Calculations on V2AlSn2 (space group Cmce, orthorhombic) with DFT-PBE yield a lattice constant a of 5.629 Å, a lattice constant b of 18.85 Å and a lattice constant c of 6.756 Å.
Calculations on Si4C3Ge (space group Cm, monoclinic) with DFT-PBE yield a lattice constant a of 10.84 Å, a lattice constant b of 2.789 Å, a lattice constant c of 6.763 Å, a density of 3.642 g/cm³, a mean distance to the nearest neighbour of 1.876 Å and a β of the conventional cell of 99.78 °.
Calculations on NaCr8O13 (space group R-3, rhombohedral) with PBE+U yield a lattice constant a of 7.815 Å and a lattice constant c of 13.94 Å.
Experimentally, unstrained KMgP (P4/nmm) has a = 4.446, c = 7.544 Å. Calculations on KMgP (space group P4/nmm) (-3% biaxial strain in the (110) plane) with DFT-PBEsol yield a lattice constant a of 4.385 Å, a lattice constant c of 7.298 Å, a density of 2.236 g/cm³, a mean distance to the nearest neighbour of 2.818 Å, a shortest distance from Mg to its first shell of neighbours of 2.601 Å and a longest distance from Mg to its first shell of neighbours of 2.601 Å.
With DFT (r2SCAN), we obtain for GeSi5 (space group Pmma, orthorhombic) (-2.4% strain applied along the [010] axis) a lattice constant a of 11.63 Å, a lattice constant b of 3.779 Å, a lattice constant c of 5.512 Å, a density of 2.920 g/cm³, a mean distance to the nearest neighbour of 2.347 Å and a shortest distance from Si to its first shell of neighbours of 2.339 Å.
Calculations on Hf4TiCN4 (space group R3m, rhombohedral) with DFT-PBE yield a lattice constant a of 3.192 Å, a lattice constant c of 38.92 Å, a density of 12.04 g/cm³, a mean distance to the nearest neighbour of 2.235 Å, a shortest distance from C to its first shell of neighbours of 2.188 Å and a longest distance from C to its first shell of neighbours of 2.249 Å.
Measurements on AlCu (C2/m) find a density of 5.31 g/cm³ (η). Calculations on η2-AlCu (space group C2/m) with DFT (LDA) yield a lattice constant a of 11.85 Å, a lattice constant b of 4.023 Å, a lattice constant c of 6.780 Å, a density of 5.673 g/cm³, a mean distance to the nearest neighbour of 2.422 Å and a β of the conventional cell of 124.9 °.
Calculations on LuCo7O12 (space group Immm, orthorhombic) with PBE+U yield a lattice constant a of 7.134 Å, a lattice constant b of 7.136 Å and a lattice constant c of 7.151 Å.
Calculations on CoNiO4 (space group R-3m, rhombohedral) (-1.5% strain applied along the [11-20] axis) with PBE+D3(BJ) yield a lattice constant a of 2.810 Å, a lattice constant c of 26.80 Å, a density of 4.987 g/cm³, a mean distance to the nearest neighbour of 1.868 Å, a shortest distance from Co to its first shell of neighbours of 1.865 Å and a longest distance from Co to its first shell of neighbours of 1.876 Å.
With DFT-PBEsol, we obtain for SrSnBi2 (space group I4/mmm, tetragonal) (-1.6% strain applied along the [110] axis) a lattice constant a of 4.794 Å, a lattice constant c of 20.92 Å, a density of 8.629 g/cm³, a mean distance to the nearest neighbour of 3.364 Å, a shortest distance from Bi to its first shell of neighbours of 3.362 Å and a longest distance from Bi to its first shell of neighbours of 3.628 Å.
Calculations on ordered Sn0.3Ge0.6Si0.1 (space group R3m, rhombohedral) (+0.5% biaxial strain parallel to (0001)) with DFT-PBEsol yield a lattice constant a of 4.209 Å, a lattice constant c of 51.14 Å, a density of 5.206 g/cm³, a mean distance to the nearest neighbour of 2.520 Å, a shortest distance from Si to its first shell of neighbours of 2.404 Å and a longest distance from Si to its first shell of neighbours of 2.584 Å.
Calculations on CdPbS2 (space group P4/mmm) (at 6 GPa) with DFT-PBE yield a lattice constant a of 3.971 Å, a lattice constant c of 5.601 Å, a density of 7.216 g/cm³, a mean distance to the nearest neighbour of 2.800 Å, a shortest distance from S to its first shell of neighbours of 2.800 Å and a longest distance from S to its first shell of neighbours of 2.808 Å.